Simulation summary

La6MgZn3 in P21/m | DFT-r2SCAN | V/N: 29.0 Å^3/atom
Ta2PtSe2S4 in C2/m | r2SCAN+rVV10 | V/N: 20.4 Å^3/atom
Li2AgPuCl8 in P-1 | r2SCAN+rVV10 | V/N: 23.6 Å^3/atom
C5H8ClNO3 in P212121 | r2SCAN+rVV10 | V/N: 9.8 Å^3/atom [lab value: volume = 10.59 Å³/atom (173 K, diffraction)]
C3H5KN4O3S in P21/c | r2SCAN+rVV10 | V/N: 10.9 Å^3/atom [lab value: volume = 11.60 Å³/atom (294 K, diffraction)]
rubidium tetrachloroaurate in C2/c | r2SCAN+rVV10 | V/N: 28.1 Å^3/atom [lab value: volume = 29.33 Å³/atom (diffraction)]
VGa12Al6 in R-3 | DFT-r2SCAN | V/N: 17.7 Å^3/atom
LiYb2Cl5 in C2/c | DFT-r2SCAN | V/N: 21.8 Å^3/atom
CsNaPaS3 in P21/m | r2SCAN+rVV10 | V/N: 31.1 Å^3/atom
Ba6PtZn2 in P21/c | DFT-r2SCAN | V/N: 46.0 Å^3/atom
TmScGe2O7 in C2 | DFT-r2SCAN | V/N: 12.9 Å^3/atom
CaRuIrC2 in I-4m2 | DFT-r2SCAN | V/N: 14.2 Å^3/atom
K2LiMnCl5 in Cmc21 | r2SCAN+U+rVV10 | V/N: 24.5 Å^3/atom
Sr2VF7 in P21/c | r2SCAN+U | V/N: 13.2 Å^3/atom
Zr2Pd9Ge in P4/mmm | DFT-r2SCAN | V/N: 15.6 Å^3/atom
Na2Sr3US6 in C2/m | r2SCAN+rVV10 | V/N: 25.0 Å^3/atom
Sr3Ca12Al in P4/mmm | DFT-r2SCAN | V/N: 42.4 Å^3/atom
NH4RbSO4 in Pnma | DFT-r2SCAN | V/N: 11.2 Å^3/atom
Na2ZrSb2Se6 in C2/m | r2SCAN+rVV10 | V/N: 26.4 Å^3/atom
Hf2MoSi2 in P4/mbm | DFT-r2SCAN | V/N: 16.6 Å^3/atom
RbAgMnSe2 in Cmme | r2SCAN+rVV10 | V/N: 26.6 Å^3/atom
CsTlOsCl6 in C2 | r2SCAN+rVV10 | V/N: 34.2 Å^3/atom
Rb2KTlF4 in P2/m | DFT-r2SCAN | V/N: 21.3 Å^3/atom
SrPd2Ga2 in I4/mmm | DFT-r2SCAN | V/N: 20.3 Å^3/atom